| crystal | symmetry | case | theory | remark | result | experiment |
|---|---|---|---|---|---|---|
| BaIrRh2In4 | R-3m | - | DFT-r2SCAN | - | E_form -0.41 eV/atom | - |
| MgZn2-type TiZn2 | - | (10-10) surface plane, 8.6 Å film | DFT-PBEsol | - | electronic density of states near the Fermi level (within about 0.2 eV) 0.614 states/eV per atom; near-E_F spin polarization 3.21 %; maximum site-projected spin moment 1.030 μB | - |
| ZrPd2Ag | P4/mmm | (110) surface, 4.8 Å film | DFT-PBEsol | doubtful | E_vac − E_F 4.30 eV | - |
| Ti3Sn | Pm-3m | arsenic substitutional on tin, 1 in 8 | DFT-HSE06 | - | electronic density of states near the Fermi level (within about 0.4 eV) 0.890 states/eV per atom | - |
| LaTiGe3 | P6_3/mmc | gadolinium substitutional on lanthanum, 1 in 6 | DFT-PBEsol | - | substitution energy E_sub 0.42 eV | - |
| La4RhO7 | C2/m | neutral H interstitial, 36-atom cell, from the pure elements | SevenNet-l3i5 (machine-learned potential) | - | formation energy -0.03 eV | - |
| Al4Hf2NbC6 | R-3m | Zr substituting for Hf, 1 in 8 | DFT-HSE06 | - | substitution energy E_sub 0.05 eV | - |
| Pt2PdGe4 | R-3m | (11-20) surface plane, 9.9 Å film | DFT-r2SCAN | - | theoretical band gap E_g 0.00 eV | - |
| FeAg3F7 | Cmmm | neutral missing fluorine atom (4-fold site), 33-atom cell | DFT-r2SCAN | not the ground state | net spin magnetic moment per cell 13 μB; maximum site-projected spin moment 4.135 μB | - |
| CuGaAl | P4/nmm | neutral Cu-on-Al antisite, 24-atom cell | MGGAC | - | electronic density of states near the Fermi level (within about 0.4 eV) 0.290 states/eV per atom | - |
| Heusler TiCo2Al | Fm-3m | - | WC | - | electronic density of states near the Fermi level (within about 0.4 eV) 0.583 states/eV per atom; near-E_F spin polarization 39.00 %; maximum site-projected spin moment 0.604 μB | ordered moment 0.35 μB (for Co) |
| VPt3 | Pm-3m | tungsten substitutional on platinum, 1 in 24 | SOGGA | doubtful | net spin magnetic moment per cell 9.509 μB | - |
| MgLa2Zn4Si3 | P-4m2 | nickel substitutional on zinc (site 3 of 3), 25% Ni | vdW-DF2 | - | electronic density of states near the Fermi level (within about 0.4 eV) 0.379 states/eV per atom | - |
| CrSeI | P2_1/m | antimony substitutional on selenium, 1 in 8 | SCAN+rVV10 | - | substitution energy E_sub 2.46 eV | - |
| Nb7Pt | R-3m | - | DFT-r2SCAN | - | electronic density of states near the Fermi level (within about 0.4 eV) 0.774 states/eV per atom | - |
| alpha-NiMoO4 | C2/m | arsenic substitutional on nickel (site 2 of 2), 1 in 4 | DFT-PBEsol | - | net spin magnetic moment per cell 5 μB; maximum site-projected spin moment 1.423 μB | - |
| LaCuZnGa2 | I-4m2 | neutral missing gallium atom, 25-atom cell | DFT-r2SCAN | - | mean radial shift ⟨Δr⟩ of the defect's first neighbours (negative if inward) -0.194 Å; displacement d_max of the most displaced host atom 0.414 Å | - |
| Y2ScAs2 | P4/mbm | neutral missing scandium atom, 30-atom cell, from the pure elements | DFT-r2SCAN | - | formation energy 1.82 eV | - |
| Ni4Au3In3 | P2/m | - | optB88-vdW | - | theoretical band gap E_g 0.00 eV | - |
| YHf4Ru5 | P4/mmm | (110) surface, 4.6 Å film | DFT (LDA) | - | electronic density of states near the Fermi level (within about 0.2 eV) 0.907 states/eV per atom | - |
| CrAl2 | I4_1/amd | - | optB86b-vdW | - | magnetic moment per atom 0.75 μB/atom | - |
| SrGaAlS4 | P4/nbm | tin substitutional on aluminum, 1 in 4 | TM | doubtful: it includes the strain energy of another functional's geometry | substitution energy E_sub 3.24 eV | - |
| Co2Pt2Ni3 | C2/m | - | HSE12s | - | theoretical band gap E_g 0.00 eV | - |
| Hf2Ge | I4/mcm | tungsten substitutional on germanium, 1 in 8 | DFT-HSE06 | - | electronic density of states near the Fermi level (within about 0.4 eV) 0.507 states/eV per atom | - |